{"compound": "Mn₆PtAl", "space_group": "No. 200", "method": "BLYP", "remark": "doubtful: it includes the strain energy of another functional's geometry", "E_f [eV/atom]": 0.05}
{"compound": "PdPt₃In₄", "space_group": "No. 229", "system": "under uniaxial strain of -0.75% in the [110] direction", "method": "HSE06", "V/N [Å3/atom]": 17.6}
{"compound": "Mo₁₆AgAu", "space_group": "No. 12", "system": "under uniaxial strain of +0.8% in the [100] direction", "method": "HSE12", "calculated Eg [eV]": 0.00}
{"compound": "Pb₄Sn₃S₆Se", "space_group": "No. 8", "method": "N12", "calculated Eg [eV]": 0.31}
{"compound": "Cu₂TeI₆", "space_group": "No. 148", "method": "PET-MAD-S 1.6+D3(BJ) (machine-learned potential)", "E_f [eV/atom]": -0.37}
{"compound": "LiLaNiSi", "space_group": "No. 216", "method": "r2SCAN", "mass per unit volume [g/cm^3]": 5.661, "mean distance to the closest neighbouring atom [angstrom]": 2.809, "lattice parameter a [angstrom]": 6.487, "⟨d⟩ from the La site to its 8 NNs [angstrom]": 2.809}
{"compound": "TiTa2S2Se4", "space_group": "P3m1", "method": "rMS-RPBEl", "spectral reflectance at 589 nm [%]": 25.77, "n at 589 nm": 2.942, "optical constant k at λ = 589 nm": 0.560, "n at 193 nm": 1.783, "optical constant k at λ = 193 nm": 2.030}
{"compound": "WSe₂", "space_group": "No. 187", "system": "at a pressure of 2 GPa", "method": "HSE06+D3", "V/N [Å3/atom]": 21.0, "experiment": "WSe2 (P63/mmc) at ambient pressure: volume 20.15 Å³/atom (diffraction)"}